Calculated properties

When unstrained Mn2Ni4InGa (alloy, Fm-3m) is measured, the saturation moment per atom is 1.034 μB (6 K, SQUID magnetometry). When Mn2Ni4InGa [#166] (-2.4% uniaxial strain parallel to [1-100]) is calculated with r2SCAN meta-GGA, the total magnetic moment per atom is 1.15 μ_B/atom.
We ran rSCAN on ScZn2Se3F [#187] (pressurized to 2 GPa) and found that its computed smallest direct gap is 1.605 eV.
When Hf4Al2CN [#164] is calculated with SevenNet-l3i5 (machine-learned potential), the V/N is 16.5 Å^3/atom.
Measurements on AlSb (F-43m) find a smallest direct gap of 2.4 eV (zincblende). We ran PBE+D3(BJ) on AlSb [#216] and found that its computed smallest direct gap is 1.577 eV.
When AlBAs2 [#51] is calculated with rev-vdW-DF2, the V/N is 21.6 Å^3/atom.
We ran DFT (PBE) on ordered InP0.5Sb0.5 [#160] and found that its theoretical density is 5.071 g/cm³, its average nearest-neighbour interatomic distance is 2.659 angstrom, its cell parameter a is 4.449 angstrom, its cell parameter along the c axis is 21.91 angstrom and its mean Sb-site bond distance (CN = 4) is 2.813 angstrom.
We ran MACE-MPA-0 (machine-learned potential) on ordered Mg0.6Zn0.4O [#71] and found that its K_0 is 159 GPa.
When Sn2PbSi [Pmm2] (+1.5% uniaxial strain along [010]) is calculated with DFT (PBEsol), the V/N is 32.4 Å^3/atom.
We ran DFT (PBE) on GeHf2N4 [Pm] and found that its theoretical density is 7.452 g/cm³, its average nearest-neighbour interatomic distance is 1.954 angstrom, its cell parameter a is 8.365 angstrom, its b is 3.393 angstrom, its cell parameter along the c axis is 8.484 angstrom and its conventional unit cell angle β is 116.0 deg.
When HfSSe [#156] ((0001)-plane biaxial strain: +1%) is calculated with DFT-LDA, the V/N is 22.0 Å^3/atom.
We ran r2SCAN meta-GGA on Ba3Ni2O5F2 [#139] and found that its total magnetic moment per atom is 0.17 μ_B/atom.
When CsSnBr2I [Amm2] (+2% uniaxial strain along [001], other dimensions held) is calculated with PBE+D3(BJ), the strain energy is 1.814 meV/atom and the σ (uniaxial, tension positive) is 0.661 GPa.